Computed values

At the GFN1-xTB (tight binding) level, GeSi5 [Pmma] (at 1.5 GPa) shows a mean electron effective mass of 0.34 electron masses.
According to PBE+U, Eu6Ga4Pt13 [Im-3m] has a largest spin moment on one atom of 6.690 μB.
According to DFT-PBE, Cu9InSnSb [P4mm] has a volume of 14.7 Å³ per atom.
According to DFT-PBEsol, an ultrathin sheet of Ga2GeTe4 has a density of states within about 0.2 eV of the Fermi level of 0.231 states/eV per atom.
At the SevenNet-l3i5 (machine-learned potential) level, BiCa2O6Ta [P21/c] shows a bulk modulus of 106 GPa.
According to rev-vdW-DF2, C5Ge3Si4Sn4 [P3m1] (+1.5% biaxial strain in the (10-10) plane) has a lattice constant c of 27.33 Å, a density of 5.043 g/cm³, a mean distance to the nearest neighbour of 2.111 Å, a shortest distance from Ge to its first shell of neighbours of 2.289 Å, a longest distance from Ge to its first shell of neighbours of 2.759 Å and a strain normal to the (10-10) plane of -0.558 %.
At the SCAN level, CSi3 [P21/m] shows a density of states within about 0.4 eV of the Fermi level of 0.151 states/eV per atom.
At the DFT-PBE level, NiRu3 [Cmc21] (-3% uniaxial strain along [001]) shows a volume of 13.0 Å³ per atom.
According to DFT-PBEsol, Ag2MnNi [P4/mmm] (on the lattice of MnNiZn2) has a density of states within about 0.2 eV of the Fermi level of 0.724 states/eV per atom, a mean Fermi velocity of 3.878 10⁵ m/s, a spin polarisation near the Fermi level of -20.01 % and a largest spin moment on one atom of 2.971 μB.
At the DFT-PBE level, orthorhombic NaO3Ta [Pnma] (+2% uniaxial strain along [001], other dimensions held) shows an energy relative to the unstrained cell of 3.161 meV/atom and a uniaxial stress, positive in tension of 4.535 GPa.
According to DFT (r2SCAN), Ge3Si2Sn [I-4m2] has an elastic constant C13 of 46.61 GPa, an elastic constant C33 of 126.3 GPa and an elastic constant C44 of 61.76 GPa.
At the DFT-PBEsol level, Pt2Co2SiSn3 [Pm] shows a formation energy of -0.38 eV per atom.
At the DFT-PBEsol level, an ultrathin sheet of HfPtS2Te2 (+3% uniaxial strain in its plane, at right angles to a shortest lattice vector, other dimensions held) (remark: doubtful) shows a work function of 4.50 eV.
At the rigid-ion Morse (force field) level, GeO6Si2 [C222] (+3.6% biaxial strain in the (100) plane) shows an energy relative to the unstrained cell of 23.25 meV/atom and a mean in-plane stress, positive in tension of 6.960 GPa.
At the optB88-vdW level, NiO4W [Cmmm] (spins alternating (001) planes) shows a net magnetic moment of 0.00 μB per atom.
According to DFT-PBE, orthorhombic GePt (-3.6% biaxial strain in the (001) plane) has a density of states within about 0.2 eV of the Fermi level of 0.265 states/eV per atom.
At the DFT-PBE level, InAlSb2 [R3m] (+4.5% shear strain between [11-20] and [0001]) (remark: without LO-TO splitting) shows a highest zone-center phonon frequency of 298 cm⁻¹.
According to PBE+U, Pb2ZrTiO6 [Fm-3m] has a volume of 13.6 Å³ per atom.
At the DFT-PBEsol level, CrMoN2 [P63/mmc] (remark: doubtful) shows a density of states within about 0.2 eV of the Fermi level of 0.644 states/eV per atom.
At the DFT (r2SCAN) level, CdI2-type PtSe2 (-2.25% biaxial strain in the (0001) plane, other dimensions held) shows a density of states within about 0.2 eV of the Fermi level of 0.196 states/eV per atom and a mean Fermi velocity of 4.839 10⁵ m/s.
According to PET-OMat-S (machine-learned potential), BSc3Sn [Pm-3m] (-1% uniaxial strain along [111]) has a volume of 20.1 Å³ per atom. In experiments on unstrained BSc3Sn (Pm-3m), the volume is 19.10 Å³/atom (diffraction).
At the DFT-PBE level, orthorhombic Ca2Sn (+2.25% shear strain between [010] and [100]) shows an energy relative to the unstrained cell of 1.357 meV/atom and a shear stress of 0.602 GPa.
According to DFT-PBEsol, ferroselite (FeSe2) has a calculated smallest direct gap of 0.897 eV.
At the PBE+D3(BJ) level, InGa3Te4 [P3m1] (+0.5% uniaxial strain along [1-100]) shows an energy relative to the unstrained cell of 0.130 meV/atom and a uniaxial stress, positive in tension of 0.277 GPa.